Task: estimate the GGA-PBE result for lanthanum copper oxyselenide (LaCuOSe) (space group P4/nmm, No. 129).
Answer: min. optical phonon freq. at Γ (imag. as negative) 49.74 cm-1, mean high-frequency relative permittivity 8.101 and long-wavelength refractive index n∞ averaged over polarisation directions 2.846

Task: estimate the GGA-PBEsol result for ordered Al0.5Ga0.5N (space group P3m1, No. 156).
Answer: hole effective mass (harmonic mean over directions) 0.686 mₑ

Q: What does DFT-LDA give for TaWSe2Te2 (space group P-6m2, No. 187) (remark: doubtful: it includes the strain energy of another functional's geometry)?
A: The formation energy per atom is -0.46 eV per atom.

Task: estimate the r²SCAN result for Al5BAs6 (space group P3m1, No. 156).
Answer: formation energy per atom -0.41 eV per atom

Q: What does r2SCAN+D4 give for aluminum nitride (AlN) (at 3 GPa)?
A: The hole effective mass (harmonic mean over directions) is 0.689 mₑ.

Q: What does SCAN give for NiCoFe (space group P3m1, No. 156)?
A: The electronic DOS in a window of about ±0.2 eV centered on the Fermi energy is 0.998 states/eV per atom, the mean Fermi speed is 3.006 10⁵ m/s, the spin polarization ratio near the Fermi energy is -72.72 % and the maximum spin magnetic moment on a single atom is 2.753 Bohr magnetons.

Task: estimate the DFT-LDA result for Nb2TaC3 (space group Immm, No. 71) (-1% biaxial strain in the (001) plane).
Answer: lattice parameter a 3.096 Å, cell parameter along the b axis 4.377 Å, c-axis lattice parameter 9.447 Å, ρ 10.45 g/cc, average nearest-neighbor distance 2.189 Å and smallest first-neighbour distance of tantalum 2.189 Å

Q: What does GW (G₀W₀@PBE) give for MgTiSe3 (space group P4mm)?
A: The calculated direct gap Eg,dir is 2.112 eV.

Q: What does GFN1-xTB (tight binding) give for rock-salt TiN (space group Fm-3m) (+1.5% biaxial strain in the (001) plane)?
A: The average volume per atom is 9.3 A^3/atom.
In experiments on unstrained TiN (Fm-3m), the volume is 9.49 Å³/atom (diffraction).

Task: estimate the r²SCAN result for LuSe (space group F-43m) (remark: doubtful: it includes the strain energy of another functional's geometry).
Answer: E − E_rocksalt 357.1 meV/atom

Q: What does GGA-PBEsol give for ordered PtGe0.25Si0.75 (space group Pm, No. 6) (+1% uniaxial strain along [010])?
A: The electronic DOS in a window of about ±0.2 eV centered on the Fermi energy is 0.231 states/eV per atom, the strain energy Es is 0.601 meV/atom and the uniaxial tensile stress (negative in compression) is 1.232 GPa.

Task: estimate the EAM (force field) result for γ-CuTi-type AgTi (-0.75% uniaxial strain along [100]).
Answer: strain energy Es 0.297 meV/atom and uniaxial tensile stress (negative in compression) -0.669 GPa

Task: estimate the HSEsol result for ordered In0.75Ga0.25P (space group Pm, No. 6).
Answer: calculated direct gap Eg,dir 1.229 eV
Experiment gives In0.75Ga0.25P (P63mc) a band gap of 1.6 eV (nanostructure, 10 K, photoluminescence assigned to band-to-band emission).

Task: estimate the GGA-PBEsol result for AlCuAg (space group P3m1, No. 156) (-2.4% uniaxial strain along [0001]).
Answer: average strain perpendicular to the loading direction 0.786 %

Task: estimate the GGA-PBE result for rhombohedral barium titanate (-1.6% biaxial strain in the (10-10) plane).
Answer: c-axis lattice parameter 6.985 Å, ρ 5.819 g/cc, average nearest-neighbor distance 2.059 Å, smallest first-neighbour distance of oxygen 1.836 Å, maximum first-shell O–neighbour separation r_max 1.922 Å and strain along the (10-10) plane normal 1.546 %
When unstrained BaTiO3 (P4mm) is measured, the density is 6 g/cm³ (300 K). When unstrained BaTiO3 (R3m) is measured, a = 5.655, c = 6.955 Å (diffraction).

Q: What does GGA-PBE give for Mo5Ge3 (space group I4/mcm) (+1.6% biaxial strain in the (001) plane, other dimensions held)?
A: The electronic DOS in a window of about ±0.4 eV centered on the Fermi energy is 0.695 states/eV per atom, the strain energy Es is 12.25 meV/atom and the average in-plane stress (σxx + σyy)/2 (tensile > 0) is 7.641 GPa.